1. Ru2Co2NiAl5 (#166): DFT-PBEsol atomic volume 12 Å³ per atom
2. Ba2CuZn (P63/mmc): SevenNet-l3i5 (machine-learned potential) atomic volume 39 Å³ per atom
3. In2Se(10-11) surface (#164), slab thickness = 8.9 Å: LDA (VWN) theoretical band gap E_g 0.0 eV
4. KLiRhF6(11-20) surface (#149), slab thickness = 7.8 Å: DFT-r2SCAN net magnetic moment μ 0.1 μB/atom
5. Ti5RhCo4 (#123): BEEF-vdW net magnetic moment μ 0.3 μB/atom
6. SrMg6Zn4 (#187), neutral zinc-site vacancy (V_Zn) (9-fold site), supercell of 33 atoms: HISS DOS near E_F (about ±0.4 eV) 0.326 states/eV per atom
7. Mg2Si (#62), cadmium on the magnesium site (Cd_Mg) (13-fold site), site fraction 1/32: DFT-PBEsol substitution energy 0.6 eV
8. Ta4Mo3(11-20) surface (#160), slab thickness = 9.1 Å: DFT-HSE06 DOS near E_F (about ±0.2 eV) 0.679 states/eV per atom
9. ScCr2Ga4 (#139): DFT-r2SCAN theoretical band gap E_g 0.0 eV
10. TaCoNiAl(110) surface (#216), slab thickness = 4.2 Å: EAM (force field) surface energy γ 1.5 J m⁻²
11. Mo4S4SeTe3 (#8), neutral tellurium-on-molybdenum antisite defect (Te_Mo) (next to 4 S and 2 Te), 24-atom supercell, elemental reference states: r²SCAN+rVV10 (remark: doubtful: it includes the strain energy of another functional's geometry) E_form 5.2 eV
12. InP(100) surface (#136), slab thickness = 7.2 Å: DFT-HSE06 EA 3.7 eV; vs experiment: InP (F-43m): electron affinity 4.3 eV ((100) face, cleaned and annealed surface, UV photoemission)
13. KMgSbCl6 (#149): DFT-HSE06 elastic tensor component C44 6.08 GPa, Poisson's ratio (Voigt–Reuss–Hill average) 0.323, longitudinal acoustic velocity (polycrystalline average) 3.170 km s⁻¹, transverse sound velocity v_t of the polycrystalline aggregate 1.621 km s⁻¹, Debye temperature Θ_D from the average sound velocity 173.2 K
14. wolframite-type NiMoO4, antimony on the nickel site (Sb_Ni), site fraction 1/4: DFT-PBEsol theoretical E_gap (HOMO-LUMO) 0.000 eV
15. RhPoBr (C2/m), sheet, 2 layers: optB88-vdW ionization potential (IP) 5.0 eV
16. Cd8SeS3Te4 (#6): DFT-PBEsol formation energy -0.5 eV/atom
17. 16H polytype of CdI2 (P63mc), sheet, 3 layers: DFT (LDA) ionization potential (IP) 6.4 eV
18. Ge2Bi2Te5 (P1), Br substituting for Te (site 10 of 10), 1 in 20: DFT (LDA) (remark: doubtful: it includes the strain energy of another functional's geometry) substitution energy -0.8 eV
19. Zr2CrN3 (#71): DFT-HSE06 (remark: doubtful: it includes the strain energy of another functional's geometry) formation energy -1.4 eV/atom
20. AuCuAl (Ama2): HISS (remark: doubtful) DOS near E_F (about ±0.4 eV) 0.202 states/eV per atom
21. WPtAu (P4/nmm), (100) surface, 9.7 Å film: DFT-r2SCAN surface energy γ 2.2 J m⁻²
22. Y3Ni (Pnma): DFT-PBEsol atomic volume 25 Å³ per atom
23. TaOsSb (F-43m), (110) surface, 6.5 Å film: DFT-HSE06 vacuum work function 4.3 eV
24. In2Si2O7 (C2/m): DFT-HSE06 cell parameter a 6.635 Å, b lattice parameter 8.642 Å, unit-cell parameter c 4.715 Å; vs experiment: a = 6.626, b = 8.604, c = 4.707 Å (single crystal, 300 K, single-crystal X-ray diffraction, on the paper's own axes)